Calculated properties

At the DFT (LDA) level, Co2 Ge1 Si1 Sr1 (I4mm, tetragonal) shows a calculated band gap of 0.00 eV.
At the MACE-MPA-0 (machine-learned potential) level, Cl5 Ni1 Rb2 (I4mm, tetragonal) shows an elastic constant C44 of 7.75 GPa, a Poisson's ratio (Hill average) of 0.264, a longitudinal speed of sound in a polycrystal of 2.865 km/s, a transverse speed of sound in a polycrystal of 1.622 km/s and an elastic Debye temperature of 171.8 K.
At the rMGGAC level, Al1 B4 P2 Sb3 (Fmm2, orthorhombic) shows a density of states within about 0.2 eV of the Fermi level of 0.265 states/eV per atom.
At the DFT-HSE06 level, Fe1 P4 Ru1 (P2/m, monoclinic) (biaxially strained by -1% in the (001) plane) shows a hole mass (harmonic mean over directions) of 0.292 m_e, an energy relative to the unstrained cell of 4.563 meV/atom and a mean in-plane stress, positive in tension of -5.358 GPa.
According to DFT-PBEsol, Al1 Zn1 Zr2 (P4/mmm, tetragonal) has a lattice constant a of 3.015 Å, a lattice constant c of 8.039 Å, a density of 6.245 g/cm³ and a mean distance to the nearest neighbour of 2.918 Å.
According to DFT-PBEsol, Bi2 Li1 Nb1 O6 (R3, rhombohedral) (R3 ordering, 71% unlike pairs) (remark: doubtful: a label or description may not fit the structure that was computed) has an onset of strong absorption (10 per μm) of 3.094 eV, a reflectance at 589 nm of 22.77 %, a refractive index at 589 nm of 2.825, an extinction coefficient at 589 nm of 0.000, a refractive index at 193 nm of 2.124 and an extinction coefficient at 193 nm of 1.991.
At the DFT-HSE06 level, Cu1 In1 O6 Sn2 (R3, rhombohedral) (uniaxial strain ∥ [0001]: -4.5%, transverse dimensions constant) (remark: doubtful) shows a calculated band gap of 0.53 eV.
At the OFR2 level, MnFe8Pt3 (P2/m) (remark: not the ground state; doubtful: it includes the strain energy of another functional's geometry) shows a formation energy of -0.05 eV/atom.
According to DFT-r2SCAN, Ge2 Pb2 Si1 (Cm, monoclinic) (-1% axial strain in the [100] direction) has a lattice constant a of 22.44 Å, a lattice constant b of 4.238 Å, a lattice constant c of 6.232 Å, a density of 6.826 g/cm³, a mean distance to the nearest neighbour of 2.535 Å and a shortest distance from Ge to its first shell of neighbours of 2.389 Å.
According to DFT-r2SCAN, Al3 Fe2 Rh1 Zr3 (P-62m, hexagonal) has a volume of 16.1 Å³/atom.
Measurements on Ta (Im-3m) find a volume of 18.01 Å³/atom (diffraction). According to DFT-PBEsol, tantalum (Im-3m, cubic) has a volume of 17.7 Å³/atom.
According to PBEsol+DMFT, Co3 Ni4 Ru1 Si4 (Cc, monoclinic) has a largest lasting moment of a d shell in the paramagnet of 0.343 μB, a largest instantaneous moment of a d shell of 1.430 μB and a mass enhancement of the quasiparticles of 1.466.